First-principles data

[HSE06+D3] S (P3221), [0001] axis strained uniaxially by +1.5%: volume = 27.1 Å³ per atom [observed: unstrained S (Fddd): volume 25.76 Å³/atom (298 K, diffraction)]
[GGA-PBEsol] intermetallic HfZn7 (Fm-3m): density = 8.575 g/cm³, mean distance to the nearest neighbour = 2.792 Å, lattice constant a = 7.898 Å, mean distance from the Hf site to its 12 nearest neighbours = 2.792 Å
[MN15-L] Au9In3Bi2Sb (R3), at 4 GPa: density of states within about 0.4 eV of the Fermi level = 0.319 states/eV per atom
[HSE] barium zinc silicide (BaZn2Si) (P63/mmc): density of states within about 0.2 eV of the Fermi level = 0.383 states/eV per atom
[r²SCAN] ordered Cs0.5Rb0.25K0.25CdSb (C2/m), under 2 GPa pressure: longest distance from Cs to its first shell of neighbours = 4.004 Å, change in volume = -8.173 %
[r²SCAN] ordered Mg0.25Cd0.25Zn0.5S (R3m), biaxially strained by +1.5% in the (0001) plane, cell otherwise fixed: hole mass (harmonic mean over directions) = 0.575 m_e, energy relative to the unstrained cell = 4.215 meV/atom, mean in-plane stress, positive in tension = 2.176 GPa
[r2SCAN0] Ag6 O7 Si2 (P2/c), +3% [010] uniaxial strain, lateral dimensions fixed: onset of strong absorption (10 per μm) = 3.764 eV, reflectance at 589 nm = 12.24 %, refractive index at 589 nm = 2.076, extinction coefficient at 589 nm = 0.000, refractive index at 193 nm = 2.111, extinction coefficient at 193 nm = 0.699
[HSE] RhAl3 (P63/mmc): density of states within about 0.2 eV of the Fermi level = 0.143 states/eV per atom